{"formula": "Pb2Sc2Se5", "sg": "P-3m1", "case": "P-3m1 order with 29% unlike pairs", "xc": "rev-vdW-DF2", "calculated energy gap [eV]": 0.26}
{"formula": "Ge4SSe3", "sg": "Pm", "case": "-1% biaxial strain in the (001) plane", "xc": "vdW-DF-cx", "calculated energy gap [eV]": 0.56, "experiment": "GeS0.25Se0.75 (alloy, Pnma): band gap 1.27 eV (nanostructure, diffuse reflectance)"}
{"formula": "Mg6S2Se3Te", "sg": "P3m1", "xc": "r2SCAN", "calculated energy gap [eV]": 1.98}
{"formula": "Pb2ZrSnO6", "sg": "P4/mmm", "xc": "PBEsol", "calculated energy gap [eV]": 2.35}
{"formula": "MgZnO2", "sg": "P-4m2", "case": "+5.4% shear strain between [100] and [001]", "xc": "GW (G0W0@PBE)", "calculated energy gap [eV]": 3.82, "experiment": "Mg0.5Zn0.5O (alloy): band gap 4.5 eV (film)"}
{"formula": "HCrO2", "sg": "Pm", "case": "+1.2% uniaxial strain along [001]", "xc": "PBEsol", "calculated energy gap [eV]": 1.47, "experiment": "HCrO2 (phase not stated): optical gap 3.0 eV (n-type inner layer of passive film on Cr, pH 8.5 buffer, photocurrent spectroscopy)"}
{"formula": "Zn4S3Se", "sg": "P3m1", "xc": "HSE06@PBE", "calculated energy gap [eV]": 2.73}
{"formula": "InGaSeTe", "sg": "Ima2", "case": "+2% biaxial strain in the (001) plane", "xc": "LDA", "calculated energy gap [eV]": 0.00}
{"formula": "BeAl2CSi", "sg": "P3m1", "case": "at 3 GPa", "xc": "PBEsol", "calculated energy gap [eV]": 0.00}
{"formula": "AgCu3Se2", "sg": "R-3m", "xc": "PBE+SOC", "calculated energy gap [eV]": 0.00}
{"formula": "InAl3P2As2", "sg": "Pmm2", "case": "at 1.5 GPa", "xc": "PBEsol+SOC", "calculated energy gap [eV]": 0.97}
{"formula": "ZrPtS4", "sg": "P2/m", "xc": "WC", "calculated energy gap [eV]": 0.56}